Calculated properties

EAM (force field) run on CsCl-type NiAl, uniaxially strained by +2.4% along [001] finished: lowest optical phonon at the zone centre (negative if imaginary) = 320.0 cm⁻¹
revPBE run on Ti2SiGe (C2/m), -1% biaxial strain in the (001) plane (remark: doubtful) finished: mean Fermi velocity = 3.729 10⁵ m/s
PET-OMat-S (machine-learned potential) run on SiGe (Pmm2), +2.4% biaxial strain in the (001) plane, other dimensions held (remark: without LO-TO splitting) finished: highest zone-center phonon frequency = 433 cm⁻¹ [observed: Si0.5Ge0.5 (diamond-type random alloy, Fd-3m): highest zone-centre phonon 490 cm⁻¹ (film, 300 K, Raman scattering)]
DFT (r2SCAN) run on Sb6Al2N7P (Cm) finished: density of states within about 0.4 eV of the Fermi level = 0.234 states/eV per atom
DFT (LDA) run on MgNiO2 (R-3m) finished: largest spin moment on one atom = 1.510 μB
PBE+D3(BJ) run on Hf3V2S10 (P-3m1), lattice fixed to that of Hf3V2Se10 finished: net magnetic moment = 0.13 μB per atom
MACE-MPA-0 (machine-learned potential) run on Ag (I4/mmm) finished: volume = 18.3 Å³ per atom [observed: Ag (Fm-3m): volume 16.87 Å³/atom (diffraction)]
MACE-MPA-0 (machine-learned potential) run on Ni4In3Al3 (P2/m), ε = +2.4% along [100], all other strain components zero finished: energy relative to the unstrained cell = 5.877 meV/atom, uniaxial stress, positive in tension = 4.663 GPa
DFT (PBEsol) run on In2NP (Pmc21), uniaxially strained by +2% along [100] finished: lattice constant a = 3.906 Å, lattice constant b = 6.592 Å, lattice constant c = 6.242 Å, density = 5.674 g/cm³, mean distance to the nearest neighbour = 2.272 Å, shortest distance from In to its first shell of neighbours = 2.173 Å
DFT (PBEsol) run on WMoO6 (P21), under biaxial strain of +1.6% in the (001) plane finished: longest distance from O to its first shell of neighbours = 2.043 Å, strain normal to the (001) plane = -3.275 %
DFT (PBEsol) run on Hg4SSe3 (P3m1), -1.2% biaxial strain in the (0001) plane finished: computed band gap = 0.00 eV
DFT (PBE) run on Mo2Cr3Ge3C (P63/mcm) finished: net magnetic moment = 0.43 μB per atom
PBE+D3(BJ) run on WMoTe4 (Pm) finished: density of states within about 0.4 eV of the Fermi level = 0.335 states/eV per atom
PET-OMat-S (machine-learned potential) run on ScGa3Al2N6 (Cm) finished: formation energy = -0.99 eV per atom
rSCAN run on Ta5HfN6 (P-62m) finished: computed band gap = 0.00 eV
DFT (r2SCAN) run on CsYCr2O6 (P4/mmm) finished: computed band gap = 0.00 eV
DFT (PBE) run on HfZrSi2O8 (I-4) finished: lattice constant a = 4.759 Å, lattice constant c = 10.57 Å, density = 6.297 g/cm³, mean distance to the nearest neighbour = 1.746 Å
DFT (r2SCAN) run on VCo2Si (Fm-3m) finished: computed band gap = 0.00 eV
PET-MAD-S 1.6 (machine-learned potential) run on Mg4HfN4 (P-43m) (remark: without LO-TO splitting) finished: highest zone-center phonon frequency = 672 cm⁻¹
PET-OMat-S (machine-learned potential) run on BiO2 (P42/mnm), uniaxially strained by +2.4% along [001] finished: volume = 16.0 Å³ per atom [observed: unstrained BiO2 (P21/m): volume 23.80 Å³/atom (298 K, diffraction)]
PET-MAD-S 1.6 (machine-learned potential) run on GaAl2N3 (Cm), Cm order with 44% unlike pairs finished: volume = 10.7 Å³ per atom
PBE+U run on Eu3Ga2As4 (C2/c) finished: lattice constant a = 13.53 Å, lattice constant b = 10.54 Å, lattice constant c = 6.822 Å, β of the conventional cell = 91.00 °
DFT (PBE) run on CoPd (P-6m2) finished: density = 10.27 g/cm³, mean distance to the nearest neighbour = 2.639 Å, lattice constant a = 2.689 Å, lattice constant c = 4.268 Å, mean distance from the Pd site to its 12 nearest neighbours = 2.664 Å
DFT (PBE) run on beta-tridymite SiO2 (P63/mmc), under biaxial strain of -2% in the (11-20) plane finished: mean electron effective mass = 0.59 electron masses [observed: SiO2 (amorphous): electron mass 0.5 m_e (film, tunnelling effective mass, thermally grown thin oxide, Fowler-Nordheim tunnelling)]
DFT (r2SCAN) run on AlBN2 (P-4m2), under biaxial strain of -1% in the (100) plane finished: energy relative to the unstrained cell = 3.677 meV/atom, mean in-plane stress, positive in tension = -7.120 GPa
PET-MAD-S 1.6+D3(BJ) (machine-learned potential) run on ZnTe (P63mc) finished: volume = 28.0 Å³ per atom [observed: ZnTe (F-43m): volume 28.22 Å³/atom (diffraction)]
DFT (PBE) run on B2 ZrRu (Pm-3m) finished: density of states within about 0.2 eV of the Fermi level = 0.318 states/eV per atom, mean Fermi velocity = 6.512 10⁵ m/s
DFT (PBE) run on Li5Cl4Br (R-3m) finished: hole mass (harmonic mean over directions) = 0.839 m_e, shear modulus (Hill average) = 21.16 GPa, Young's modulus (Hill average) = 51.53 GPa, elastic constant C11 = 60.48 GPa, elastic constant C12 = 16.81 GPa
DFT (PBEsol) run on HfGe3O8 (C2/m), on the lattice of HfTi3O8 finished: computed smallest direct gap = 1.238 eV
DFT (PBE) run on GdYO2 (R3m) finished: lattice constant a = 3.776 Å, lattice constant c = 18.49 Å, density = 6.069 g/cm³, mean distance to the nearest neighbour = 2.286 Å, shortest distance from Gd to its first shell of neighbours = 2.340 Å, longest distance from Gd to its first shell of neighbours = 2.411 Å
DFT (r2SCAN) run on TaNbRu6 (P4/mmm), uniaxially strained by +0.75% along [100] finished: lattice constant c = 7.703 Å, density = 12.52 g/cm³, mean distance to the nearest neighbour = 2.731 Å, shortest distance from Ru to its first shell of neighbours = 2.730 Å, longest distance from Ru to its first shell of neighbours = 2.753 Å, mean transverse strain = -0.266 %
DFT (PBE) run on Tl (P63/mmc) (remark: without LO-TO splitting) finished: highest zone-center phonon frequency = 81 cm⁻¹